We ran MACE-MPA-0 (machine-learned potential) on RuRh [P-3m1] (+2% uniaxial strain along [11-20]) and found that its mean atomic volume is 14.1 A^3/atom.
We ran SevenNet-0 (machine-learned potential) on K2ZnSnSe4 [I-42m] (remark: without LO-TO splitting) and found that its highest-frequency Γ mode without LO–TO splitting is 217 1/cm.
We ran LDA on Na2CdBr4 [Cmmm] (-0.75% uniaxial strain along [001]) (remark: doubtful) and found that its hole eff. mass (directional harmonic avg.) is 1.759 m_0.
When Mg3Be2Se4Te [Imm2] is calculated with r²SCAN, the conduction-band effective mass is 0.41 m_0.
When RuCo2NiAl4 [P4/mmm] (+1.2% biaxial strain in the (100) plane) is calculated with HSE03, the mean density of states in a window of roughly ±0.2 eV centred on E_F is 0.234 states/eV per atom, the spin polarisation of the electronic states near the Fermi level is 8.77 % and the maximum local spin moment is 1.290 Bohr magnetons.
We ran HSE03 on TlSe-type InGaSe2 [I4/mcm] (started as P4/ncc) and found that its calculated energy gap is 0.00 eV.
We ran PBEsol on alpha-tellurium dioxide [P41212] (+2% biaxial strain in the (001) plane) and found that its mean atomic volume is 14.9 A^3/atom. In experiments on unstrained TeO2 (P41212), the volume is 14.66 Å³/atom (diffraction).
We ran HSE06 on Zr4ZnCdO [P-1] and found that its mean atomic volume is 18.5 A^3/atom.
We ran MACE-MPA-0 (machine-learned potential) on Ag5Zn3 [P2/m] and found that its bulk modulus is 78 GPa.
We ran r²SCAN on Hg2Cd3S4Te [R3m] and found that its theoretical density is 6.013 g/cm³, its average nearest-neighbor distance is 2.577 angstrom, its lattice parameter a is 4.263 angstrom, its length of lattice vector c is 52.34 angstrom and its average Hg-site bond length (4 nearest neighbors) is 2.684 angstrom.
When manganese dioxide [Pnnm] (+0.5% biaxial strain in the (001) plane) is calculated with PBEsol, the net magnetization is 0.00 μB per atom.
We ran PBEsol on Ba6NiCu [P-31c] and found that its elastic stiffness constant C33 is 27.61 GPa, its elastic stiffness constant C44 is 7.55 GPa, its Poisson's ratio (Voigt–Reuss–Hill average) is 0.241, its speed of sound (longitudinal, polycrystalline) is 2.356 km/s, its polycrystalline transverse sound velocity is 1.375 km/s and its Θ_D (elastic) is 126.9 K.
When ZrMoS2Te2 [P-6m2] is calculated with PBEsol+DMFT, the calculated energy gap is 0.00 eV.
When SrAg2S2 [I41/amd] (+1.5% uniaxial strain along [100]) is calculated with r²SCAN, the mean atomic volume is 24.1 A^3/atom.
When strontium pyrotantalate [Cmc21] (+2% biaxial strain in the (001) plane) is calculated with r²SCAN, the mean atomic volume is 14.5 A^3/atom. Measurements on unstrained Sr2Ta2O7 (Cmc21) find a volume of 13.84 Å³/atom (diffraction).
We ran LDA on MnAgGa2Te4 [I-42m] (remark: doubtful: it includes the strain energy of another functional's geometry) and found that its E_form is -0.04 eV per atom.